| compound | space group | system | theory | result | expt. |
|---|---|---|---|---|---|
| GaTi2B2(0001) surface | No. 187 | - | DFT (r2SCAN) | surface energy 2.25 J/m2 | - |
| NiVY | No. 129 | - | DFT (r2SCAN) | formation energy -0.11 eV/atom | - |
| Be8Co2MgSi | No. 156 | - | DFT (r2SCAN) | volume 8.8 Å³/atom | - |
| RhFe2 | No. 164 | double counting: fixed, bands: r2scan, kelvin: 600 | r2SCAN+DMFT at 600 K with a fixed double counting | magnetic ions' share of the states at the poorer edge of the gap by DMFT, taken as 0 if there is no gap or a wide band sets it 0.00 %; mean lasting moment of the Fe atoms by DMFT 2.44 μB | - |
| TcTaO4(112) surface | No. 109 | - | DFT (r2SCAN) | surface energy 1.60 J/m2 | - |
| TiZnSb2O6 | No. 146 | - | r2SCAN+rVV10 | volume 15.0 Å³/atom | - |
| rock-salt barium selenide | - | - | r2SCAN+rVV10 | formation energy -2.40 eV/atom | formation enthalpy = -89 kcal/mol (298.15 K) |
| NbGe5 | No. 2 | - | DFT (r2SCAN) | volume 19.9 Å³/atom | - |
| AgGeSb2 | No. 166 | - | r2SCAN+rVV10 | density 6.87 g/cm³; energy above competing phases 196 meV/atom; cohesive energy 3.01 eV/atom; states at Fermi level 0.26 per eV per atom | - |
| ScMnSi | P-62m | (11-20) surface | DFT (r2SCAN) | surface energy 1.71 J/m2 | - |
| ordered La2W1.5Mo0.5O7 | No. 12 | - | r2SCAN+U | largest atomic moment 1.83 μB; magnetisation 0.31 T; lead of parallel spins over the best other order 11 meV per magnetic atom | - |
| indium vanadate | No. 88 | - | DFT (r2SCAN) | volume 10.9 Å³/atom | InVO4 (Cmcm): volume = 13.53 Å³/atom (diffraction) |